cubic perovskite PbGeO₃ was studied in PET-OMAD-S (machine-learned potential), where its mean atomic volume equals 11.3 A^3/atom. As measured, PbGeO3 (R-3) has a volume of 17.08 Å³/atom (293 K, diffraction). Ge₇S₃Se₄ [R3m, rhombohedral] (R3m order with 14% unlike pairs) was studied in MACE-MPA-0 (machine-learned potential), where its heat of formation equals -0.21 eV/atom. Within SevenNet-0 (machine-learned potential), CoCu [Cmmm] is found to have a heat of formation of 0.17 eV/atom. Within HSE06@PBE, ordered Sn₀.₅Ge₀.₅Se₀.₅Te₀.₅ [Pm, monoclinic] is found to have a calculated direct gap Eg,dir of 0.962 eV. Within DFT-PBEsol, ZnNi₂O₄ [Imma, orthorhombic] (on the lattice of ZnV2O4) is found to have a calculated electronic band gap of 0.00 eV. ordered Ba₀.₅Ca₀.₅HfO₃ [Pmm2, orthorhombic] was studied in SevenNet-0 (machine-learned potential), where its mean atomic volume equals 14.4 A^3/atom. Within DFT-PBEsol, matlockite-type SrFCl [P4/nmm] (-1.2% biaxial strain in the (001) plane) is found to have an effective mass of electrons of 0.54 mₑ. CuFeMnO₄ [Cmcm, orthorhombic] was studied in DFT-r2SCAN, where its magnetic moment per atom equals 0.29 Bohr magnetons per atom. orthorhombic perovskite KNbO₃ was studied in LAK, where its calculated electronic band gap equals 2.53 eV. Cu3Au-type Ni₃Pt was studied in DFT-PBE, where its magnetic moment per atom equals 0.59 Bohr magnetons per atom. In experiments on it, the saturation moment per atom is 0.415 μB (Cu3Au type, 0 K, ordered state). Mo2Se3Te [P3m1] (-1% uniaxial strain along [11-20]) was studied in PBE+D3(BJ), where its mean atomic volume equals 20.6 A^3/atom. Within SCAN, CoPt₃Si₈ [R-3m, rhombohedral] is found to have a calculated electronic band gap of 0.00 eV.